[DFT-PBEsol] CsYO2 (space group P63/mmc), at 4.5 GPa: volume change = -4.524 %
[DFT-PBE] WMoS4, sheet: mean nearest-neighbor separation = 2.414 Å, thickness between the outermost atoms = 3.135 Å, a-axis length = 3.186 Å, b lattice parameter = 5.518 Å, average of the 6 shortest interatomic distances from the Mo site = 2.417 Å
[PET-OMat-S (machine-learned potential)] CaMg2Bi2 (space group P-3m1): bulk elastic modulus = 35 GPa; vs lab value: bulk modulus 36 GPa (resonant ultrasound spectroscopy)
[DFT-PBE] lithium niobate-type FeTiO3, +2.4% uniaxial strain parallel to [0001]: a-axis length = 5.075 Å, c = 14.15 Å, theoretical density = 4.789 g/cm3, mean nearest-neighbor separation = 1.939 Å, min. Fe–1NN distance = 2.054 Å, maximum distance from Fe to its first-shell neighbors = 2.127 Å; vs lab value: unstrained FeTiO3 (LiNbO3-type, R3c): a = 5.124, c = 13.733 Å (natural grains in shocked meteorite, electron diffraction); unstrained FeTiO3 (wangdaodeite (LiNbO3 type), R3c): density 4.9 g/cm³